Simulation summary

Within PET-OMat-S (machine-learned potential), RhCo (R-3m) (remark: not the ground state) is found to have a mean atomic volume of 13 A^3/atom. Within DFT-PBEsol, orthorhombic BaCl2 (Pnma) is found to have a unit cell dimension a of 7.781 Å, a b-axis length of 4.686 Å, a unit-cell edge length c of 9.360 Å, a volumetric mass density of 4.053 g/cm3, an average distance from each atom to its closest neighbor of 3.088 Å and a d_min(Ba–first shell) of 3.039 Å. Experiment gives it a = 7.865, b = 4.731, c = 9.421 Å (quoted from Brackett et al., on the paper's own axes) and a density of 3.856 g/cm³ (297 K). Within SevenNet-0 (machine-learned potential), Pb8Cd2S5Te5 (Cm) (+2% uniaxial strain along [100], other dimensions held) is found to have an E(ε) − E(0) of 1.626 meV/atom and a σ (uniaxial, tension positive) of 0.850 GPa. Within DFT-PBE, Cu₄SbAs (P4mm) (biaxially strained by +2.25% in the (001) plane, cell otherwise fixed) (remark: doubtful) is found to have an E(ε) − E(0) of 7.004 meV/atom and an average in-plane stress (σxx + σyy)/2 (tensile > 0) of 4.028 GPa. ZrSnSr₂O₆ (Fm3̄m) was studied in HSE06@PBE, where its computed VBM–CBM gap equals 5.9 eV. Within DFT (LDA), CdPbTe₂ (P3m1) (pressure: 1 GPa) is found to have a hole effective mass mh* harmonically averaged over directions of 0.382 m_e. LiAgO (F-43m) was studied in SevenNet-0 (machine-learned potential), where its lowest optical-branch frequency at the BZ center (negative for an imaginary mode) equals 123.2 1/cm. Ga₃P₂As (P3m1) was studied in DFT-PBE, where its modulus of rigidity (Hill average) equals 47.50 GPa, its polycrystalline Young's modulus (Hill) equals 116.5 GPa, its elastic stiffness constant C11 equals 142.0 GPa, its elastic stiffness constant C12 equals 39.81 GPa and its elastic stiffness constant C13 equals 31.19 GPa. Within rigid-ion Morse (force field), Sn₂GeSiO₈ (Pmmm) (biaxial ε∥ = +1%, (100) plane) is found to have a mean atomic volume of 11 A^3/atom. A two-dimensional crystal of ScSbSe₂Te was studied in PW91, where its computed VBM–CBM gap equals 0.6 eV. Within DFT-PBEsol, Zn₄Hg₄S₃Te₅ (P3m1) (ε_[11̄00] = +1.2%, uniaxial) is found to have a unit cell dimension a of 4.291 Å, a unit-cell edge length c of 28.19 Å, a volumetric mass density of 6.704 g/cm3, an average distance from each atom to its closest neighbor of 2.557 Å, a d_min(Hg–first shell) of 2.516 Å and a longest Hg–neighbour distance in the first coordination sphere of 2.803 Å. PbSi₅N₈ (Pm) (same cell size and shape as GeSi₅N₈) was studied in DFT-PBEsol, where its average distance from each atom to its closest neighbor equals 1.746 Å and its mean Pb-site bond distance (CN = 4) equals 2.066 Å.